DFT results

trigonal Ni2In3 in P-3m1, [0001] axis strained uniaxially by +2.4% / SCAN / calculated band gap: 0.0 eV
trigonal Pt2Ni3Pb4 in P3m1, in the unit cell of Pt2Ni3Sn4 / r2SCAN+rVV10 / density of states within about 0.2 eV of the Fermi level: 0.448 states/eV per atom
rock salt ZnSe, at 2 GPa / DFT (r2SCAN) / density of states within about 0.2 eV of the Fermi level: 0.266 states/eV per atom / mean Fermi velocity: 4.257 10⁵ m/s
orthorhombic Rb2SiAsP in Ima2 / PBEsol+D3 (remark: doubtful: it includes the strain energy of another functional's geometry) / formation energy: -0.5 eV per atom
Cs2PtI6 in Fm-3m, +1.5% biaxial strain in the (111) plane / HSE06@PBE / calculated smallest direct gap: 1.361 eV [experimental value: unstrained Cs2PtI6 (Fm-3m): band gap 1.3 eV (powder, experimental gap)]
Co5Ga4Al in P4/mmm, -1.5% uniaxial strain along [110] / hybrid DFT (HSE06) / energy relative to the unstrained cell: 2.400 meV/atom / uniaxial stress, positive in tension: -4.451 GPa
cubic Sn3CdS4 in Pm-3m, in the unit cell of Sn3ZnS4 / DFT (PBEsol) / mean distance to the nearest neighbour: 2.795 Å / mean distance from the Cd site to its 6 nearest neighbours: 2.795 Å
SrV3Mn4O12 in R-3 / PBE+U / net magnetic moment: 1.1 μB per atom